Computed values

According to r²SCAN, ordered Ba0.5Sr1.5Cd2Bi2S (Amm2, #38) (external pressure of 6 GPa) has an a of 6.947 angstrom, a length of lattice vector b of 6.948 angstrom, a unit-cell edge length c of 16.64 angstrom, a D_calc of 7.237 g/cm3, a nearest-neighbor distance averaged over all atoms of 2.794 angstrom and a shortest Sr–X distance (X in the first shell) of 2.768 angstrom. According to r²SCAN, Ba6Ni5O15 (R32) (at 6 GPa) has an a of 9.747 angstrom, a unit-cell edge length c of 12.58 angstrom, a D_calc of 6.533 g/cm3, a nearest-neighbor distance averaged over all atoms of 2.013 angstrom, a shortest Ba–X distance (X in the first shell) of 2.516 angstrom and a longest Ba–neighbour distance in the first coordination sphere of 2.965 angstrom. Experimentally, Ba6Ni5O15 (R32) at ambient pressure has a = 9.889, c = 12.867 Å (single crystal, single-crystal X-ray diffraction).